Simulation summary

Q: What does SevenNet-0+D3(BJ) (machine-learned potential) give for Cd$_{2}$HgF$_{6}$ (space group C2/c)?
A: The formation energy is -1.92 eV/atom.

Task: estimate the PBEsol result for AuInSi (space group I4mm).
Answer: density of states within about 0.2 eV of the Fermi level 0.454 states/eV per atom and mean Fermi velocity 9.588 10⁵ m/s

Q: What does LDA give for Fe$_{2}$Co$_{3}$Ni$_{3}$ (space group Pmmm)?
A: The magnetic moment is 1.48 μB/atom.

Q: What does rigid-ion Morse (force field) give for ferric oxide (space group R-3c) (+1% strain applied along the [11-20] axis)?
A: The energy relative to the unstrained cell is 0.851 meV/atom and the uniaxial stress, positive in tension is 2.888 GPa.

Task: estimate the PET-MAD-S 1.6 (machine-learned potential) result for Cd7SSeTe5 (space group Cm) (remark: without LO-TO splitting).
Answer: highest zone-center phonon 250 cm-1

Task: estimate the PBE result for Al$_{3}$PAs$_{2}$ (space group I-4m2).
Answer: lattice constant a 4.000 Å, lattice constant c 16.94 Å, density 3.208 g/cm³ and mean distance to the nearest neighbour 2.438 Å

Task: estimate the MACE-MPA-0 (machine-learned potential) result for Mg$_{2}$TiGeO$_{6}$ (space group R3) (+0.8% equibiaxial strain in (0001)).
Answer: energy relative to the unstrained cell 1.612 meV/atom and mean in-plane stress, positive in tension 3.101 GPa

Q: What does PBEsol give for rutile (titanium dioxide)?
A: The volume is 10.4 Å³/atom.
When TiO2 (P42/mnm) is measured, the volume is 10.41 Å³/atom (diffraction).